evGW0@r²SCAN run on Ag2CdSnSe4 in I-42m, +1.5% biaxial strain in the (110) plane finished: calculated minimum direct band gap = 0.499 eV
DFT (LDA) run on alpha-tungsten(VI) chloride, at 8 GPa finished: calculated minimum direct band gap = 0.984 eV
DFT (PBEsol) run on Ti3SnO8 in P-43m finished: calculated minimum direct band gap = 2.410 eV
MS0 run on BaIBr in Pnma finished: calculated minimum direct band gap = 4.194 eV; vs observed: band gap 5.58 eV (measured exciton peak)